First-principles data

Within r2SCAN meta-GGA, TiO [#189] (under biaxial strain of +1.5% in the (0001) plane) is found to have a volume of 10.5 Å³/atom. Experimentally, unstrained TiO (Fm-3m) has a volume of 9.89 Å³/atom (diffraction).
AlBN₂ [#160] (pressurized to 3 GPa) was studied in r2SCAN meta-GGA, where its volume equals 8.1 Å³/atom.
Within CHGNet 0.3.0 (machine-learned potential), SrRh2As2 [I4/mmm] is found to have a volume of 20.2 Å³/atom.
La₄Pt₄Bi₃Sb [#44] was studied in r2SCAN meta-GGA, where its volume equals 26.5 Å³/atom.
MoIr [#123] was studied in MS-B86bl, where its volume equals 14.6 Å³/atom. As measured, MoIr (Pmma) has a volume of 14.64 Å³/atom (diffraction).
Cu2GaAlSeS3 [P1] was studied in PET-OMAD-S+D3(BJ) (machine-learned potential), where its volume equals 18.3 Å³/atom.
Within r2SCAN meta-GGA, YSeO₃F [#11] (uniaxial strain ∥ [100]: -1.5%) is found to have a volume of 16.6 Å³/atom.
ordered TaSi₀.₅Ge₁.₅ [#8] was studied in PET-OMAD-S (machine-learned potential), where its volume equals 15.5 Å³/atom.
Ba₄AsI₅ [#12] was studied in HSE06 hybrid DFT, where its volume equals 50.0 Å³/atom.
Zn₄S₂SeTe [#160] was studied in GGA-PBEsol, where its volume equals 18.1 Å³/atom.
Within r2SCAN+SOC, ScHfV₂P₂ [#107] is found to have a volume of 15.1 Å³/atom.
Within HSE06 hybrid DFT, HfPdGa₂ [#123] is found to have a volume of 16.6 Å³/atom.
HfFeNiSi₂ [#119] (uniaxial strain ∥ [001]: -1.6%) was studied in MS-B86bl, where its volume equals 13.2 Å³/atom.
GaVO₄ [#82] (pressurized to 4 GPa) was studied in PET-MAD-S 1.6 (machine-learned potential), where its volume equals 13.9 Å³/atom.
Ba₂AlTaO₆ [#225] was studied in r2SCAN meta-GGA, where its volume equals 12.7 Å³/atom.
Within HSE06 hybrid DFT, NbSi₄C₅ [#156] is found to have a volume of 11.1 Å³/atom.